According to DFT-r2SCAN, infinite-layer CaCuO2 has a slope of E_g versus pressure of -1.8 meV/GPa, a calculated change in band gap per unit volumetric strain of 0.23 eV, a calculated direct band gap deformation potential ∂E_g,dir/∂ln V of -0.72 eV, a volume dependence of the magnetic moment, ∂ln m/∂ln V of 0.24 and a B of 127 GPa. In experiments on CaCuO2 (P4/mmm), the bulk modulus is 96 GPa.